rev-vdW-DF2 run on Bi1 Sb2 Te3 (space group P-3m1, trigonal) finished: V/N = 33.3 Å³/atom
r2SCAN run on Ca4Al6O13 (space group I-43m) finished: V/N = 14.8 Å³/atom; vs lab value: volume = 15.12 Å³/atom (diffraction)
r2SCAN run on AgAl3 (space group Pmmn) finished: V/N = 16.2 Å³/atom
r2SCAN+U run on Ag2 Cu1 O4 Ru1 (space group P2/m, monoclinic) finished: V/N = 12.7 Å³/atom